Computed values

1. hcp silver, relaxed from hcp: EAM (force field) bulk modulus B<sub>0</sub> 105 GPa [experiment: Ag (Fm-3m): bulk modulus 102 GPa]
2. BaPd<sub>2</sub>P<sub>2</sub> (P4/mmm, no. 123): vdW-DF-C09 (remark: doubtful) density of electronic states g(E) within roughly 0.2 eV on either side of the Fermi level 0.355 states/eV per atom
3. C15 MgCu<sub>2</sub>, external pressure of 15 GPa: PBE+D3 density of electronic states g(E) within roughly 0.2 eV on either side of the Fermi level 0.406 states/eV per atom
4. Nb5MoN6 (Amm2), -1% uniaxial strain along [010]: rev-vdW-DF2 density of electronic states g(E) within roughly 0.4 eV on either side of the Fermi level 0.215 states/eV per atom
5. vacancy-ordered double perovskite rubidium hexachlorotellurate: DFT-PBE mass per unit volume 2.931 g cm⁻³, ⟨d<sub>NN</sub>⟩ 2.817 Å, lattice parameter along the a axis 10.50 Å, ⟨d<sub>NN</sub>⟩ (Te site, 6-fold coordination) 2.560 Å [experiment: density 3.146 g/cm³, a = 10.25 Å (K2PtCl6 type (J1_1))]
6. InGa4AlN6 (P3m1): HSE06@PBE computed direct gap E<sub>g</sub>,dir 2.001 eV
7. SnSi<sub>7</sub>C<sub>8</sub> (R3m, no. 160): DFT-PBE E<sub>f</sub> -0.06 eV/atom
8. sodium lanthanum titanate (NaLaTi<sub>2</sub>O<sub>6</sub>) (I-42m, no. 121): DFT-PBE V/N 11.8 A^3/atom
9. WMoS2Se2 (P-6m2), -4.5% biaxial strain in the (0001) plane: PBE+D3(BJ) static dielectric constant κ 13.8
10. Zr<sub>2</sub>Fe<sub>2</sub>AsI (R3m, no. 160): MACE-MPA-0 (machine-learned potential) V/N 17.2 A^3/atom
11. NbSiC<sub>2</sub> (P3m1, no. 156): MACE-MPA-0 (machine-learned potential) E<sub>f</sub> 0.07 eV/atom
12. InGa<sub>3</sub>Te<sub>4</sub> (P3m1, no. 156): PBE+D3(BJ) E<sub>f</sub> -0.29 eV/atom
13. germanium-I: DFT (LDA) V/N 21.9 A^3/atom [experiment: volume 22.63 Å³/atom (298 K, diffraction)]
14. Pb<sub>6</sub>SnSe<sub>7</sub> (I4/mmm, no. 139), +1% axial strain in the [001] direction: DFT-PBE ⟨ε<sub>⊥</sub>⟩ -0.093 %
15. CN2Ta2W (Amm2, #38): DFT-PBE density of electronic states g(E) within roughly 0.2 eV on either side of the Fermi level 0.141 states/eV per atom
16. Au<sub>2</sub>In (P6<sub>3</sub>/mmc, no. 194): DFT-PBEsol mass per unit volume 15.17 g cm⁻³, ⟨d<sub>NN</sub>⟩ 2.778 Å, lattice parameter along the a axis 4.754 Å, c 5.690 Å, average first-shell bond length around the Au site 3.010 Å
17. In<sub>5</sub>AlN<sub>6</sub> (Cm, no. 8): DFT-r2SCAN mass per unit volume 6.461 g cm⁻³, ⟨d<sub>NN</sub>⟩ 2.068 Å, lattice parameter along the a axis 15.10 Å, lattice parameter b 3.452 Å, c 6.943 Å, ∠(a, c) of the conventional cell 103.3 degrees
18. cubic perovskite SrNbO<sub>3</sub>: DFT (LDA) lowest ω<sub>opt</sub>(Γ) (< 0 if imaginary) 102.2 cm-1
19. Ba<sub>3</sub>ZrPb<sub>2</sub>O<sub>9</sub> (P-3m1, no. 164): DFT-PBEsol (remark: without LO-TO splitting) ω<sub>max</sub>(Γ) 746 cm-1
20. TiSnS<sub>4</sub> (Imma, no. 74), external pressure of 3 GPa: DFT-PBEsol longest center-to-vertex distance in the Sn coordination polyhedron 2.576 Å, ΔV/V<sub>0</sub> -5.984 %
21. Nb<sub>3</sub>CS<sub>2</sub> (P-3m1, no. 164), external pressure of 12 GPa: DFT-PBEsol ΔV/V<sub>0</sub> -5.298 %
22. AuCuPdSn (P3m1, no. 156): DFT-PBEsol lattice parameter along the a axis 4.063 Å, c 5.101 Å, mass per unit volume 11.05 g cm⁻³, ⟨d<sub>NN</sub>⟩ 2.530 Å
23. LiAg3 (I4/mmm): PW91 V/N 16.9 A^3/atom
24. MgAg<sub>6</sub>Cl<sub>8</sub> (Fm-3m, no. 225): DFT-PBEsol (remark: doubtful) static dielectric constant κ 10.1
25. Zn<sub>4</sub>SeTe<sub>3</sub> (Pm, no. 6): Stillinger-Weber (force field) lowest ω<sub>opt</sub>(Γ) (< 0 if imaginary) 65.51 cm-1
26. Al<sub>2</sub>Ga<sub>2</sub>P<sub>2</sub>AsSb (Cm, no. 8): DFT-PBEsol shortest As nearest-neighbour distance 2.415 Å, longest center-to-vertex distance in the As coordination polyhedron 2.476 Å
27. SnSi (Pmma, no. 51), under biaxial strain of -2% in the (010) plane: DFT-PBEsol lattice parameter along the a axis 4.163 Å, lattice parameter b 4.248 Å, c 11.81 Å, mass per unit volume 4.670 g cm⁻³, ⟨d<sub>NN</sub>⟩ 2.534 Å, shortest Si nearest-neighbour distance 2.412 Å
28. NiGe (F-43m): DFT (LDA) V/N 17.2 A^3/atom [experiment: NiGe (Pnma): volume 13.40 Å³/atom (diffraction)]
29. Dy2FeRh2Sn5 (Cmc21): DFT-PBE lattice parameter along the a axis 4.391 Å, lattice parameter b 26.48 Å, c 7.300 Å
30. Ti<sub>2</sub>MoAlC<sub>2</sub> (P6<sub>3</sub>mc, no. 186), external pressure of 7.5 GPa: DFT-PBE computed bandgap energy 0.00 eV
31. Ge<sub>9</sub>Si<sub>5</sub> (R3m, no. 160), under biaxial strain of -1.6% in the (0001) plane: DFT-PBEsol strain energy E<sub>s</sub> 6.778 meV per atom, mean in-plane stress σ<sub>∥</sub> (positive = tensile) -3.161 GPa
32. Hf<sub>2</sub>VTiO<sub>8</sub> (P-4m2, no. 115): DFT-PBE maximum local spin moment 1.058 μ_B